Computed values

CaH2 in Fm-3m, started as Pbcn by GGA-PBEsol => volume per atom 12.9 Å^3/atom; vs experimental value: CaH2 (Pnma): volume 12.25 Å³/atom (150 K, diffraction)
Co3Lu2NiSi4 in #72, ordered Ibam structure with 50% unlike-atom pairs by BEEF-vdW (remark: doubtful: it includes the strain energy of another functional's geometry) => energy difference ΔE with respect to the C222 ordered configuration 1.538 meV/atom
KO6SnTa2 in #225 by MACE-MPA-0 (machine-learned potential) => lowest q = 0 optical phonon frequency ν_opt (minus sign if imaginary) -74.63 cm⁻¹
CeLaCd3Pb3 in P-4m2, +2.4% biaxial strain in the (100) plane by revTPSS => calculated Eg 0.00 eV
Ga5In2P5Sb2 in #160, at a pressure of 1 GPa by GGA-PBEsol => volume per atom 23.6 Å^3/atom
Ag3F7Mg2 in #139, at a pressure of 16 GPa by CHGNet 0.3.0 (machine-learned potential) => volume per atom 11.3 Å^3/atom
Mg4IrPdIn2 in P-6m2 by HSE06 hybrid DFT => compression modulus 83 GPa
alpha-CF4, under biaxial strain of +1.5% in the (001) plane by GW (G0W0@r2SCAN) => calculated direct gap Eg,dir 14.65 eV